DFT results

Experimentally, TiGe2 (Fddd) has a volume of 15.97 Å³/atom (diffraction). According to PET-MAD-S 1.6 (machine-learned potential), C54 titanium digermanide (space group Fddd, orthorhombic) has a mean atomic volume of 15.9 Å³ per atom.

According to PBEsol, CaF2Na2O (space group P4/mmm, tetragonal) (+1% biaxial strain in the (001) plane, other dimensions held) (remark: without LO-TO splitting) has an ω_max(Γ) of 396 cm^-1.

At the PET-OMat-S (machine-learned potential) level, ordered CrSe0.5Te0.5 (space group P-3m1, trigonal) shows a G_Hill of 20.10 GPa, a VRH Young's modulus of 54.09 GPa, an elastic stiffness constant C11 of 89.22 GPa, an elastic stiffness constant C12 of 51.93 GPa, an elastic stiffness constant C13 of 40.14 GPa and an elastic stiffness constant C33 of 84.60 GPa.

Experiment gives unstrained NaI (Fm-3m) a density of 3.67 g/cm³ (nominal density). At the PBEsol level, rock-salt sodium iodide (+2.4% biaxial strain in the (001) plane) shows a density of 3.670 g/cc, a mean NN distance of 3.166 Å, a min. I–1NN distance of 3.166 Å, a maximum first-shell bond length around iodine of 3.273 Å and a strain component in the direction normal to (001) of -0.950 %.

In the lab, SnSe2 (P-3m1) shows a band gap of 1.31 eV (indirect absorption edge at 5-300 K). According to PBE+D3(BJ), CdI2-type stannic selenide has a computed electronic band gap of 0.36 eV.

According to PBEsol, ordered W0.5Mo0.5 (space group Cmmm, orthorhombic) has a cell parameter a of 3.141 Å, a unit-cell parameter b of 4.447 Å, a unit cell dimension c of 4.442 Å, a density of 14.98 g/cc and a mean NN distance of 2.720 Å.

Experiment gives PbHfO3 (Pbam) a volume of 14.12 Å³/atom (diffraction). At the PBE level, lead hafnium oxide (PbHfO3) (space group P4mm, tetragonal) shows a mean atomic volume of 14.5 Å³ per atom.

According to PBE, Au7InO4 (space group C2/m, monoclinic) has an electron effective mass of 0.74 m_0.

At the SCAN level, GeIrPd (space group P63/mmc, hexagonal) (at 16 GPa) shows a near-Fermi-level density of states (DOS, window half-width ≈ 0.2 eV) of 0.470 states/eV per atom.

According to PBE+D3(BJ), BaCaMgO6Te (space group F-43m, cubic) (on the lattice of BaSrMgTeO6) has an electron effective mass of 0.32 m_0.

According to RPBE, GaNPSb (space group Pm, monoclinic) has a computed electronic band gap of 0.00 eV.

According to rigid-ion Morse (force field), cubic BaTiO3 (space group Pm-3m) (-0.5% uniaxial strain along [110]) has a min. optical phonon freq. at Γ (imag. as negative) of 191.1 cm^-1.

According to PET-OMAD-S (machine-learned potential), AlN6Sc5 (space group C2/m, monoclinic) has a formation energy of -1.93 eV atom⁻¹.

At the MACE-MPA-0 (machine-learned potential) level, BaCaMgO8Si2Sr (space group P3m1, trigonal) shows a mean atomic volume of 13.2 Å³ per atom.

According to vdW-DF-cx, Al3CNi9 (space group P4/mmm, tetragonal) (remark: doubtful: it includes the strain energy of another functional's geometry) has a formation energy of -0.37 eV atom⁻¹.

At the MACE-MPA-0 (machine-learned potential) level, yttrium orthoscandate (YScO3) (space group R-3c, rhombohedral) (at 4.5 GPa) shows a mean atomic volume of 12.4 Å³ per atom.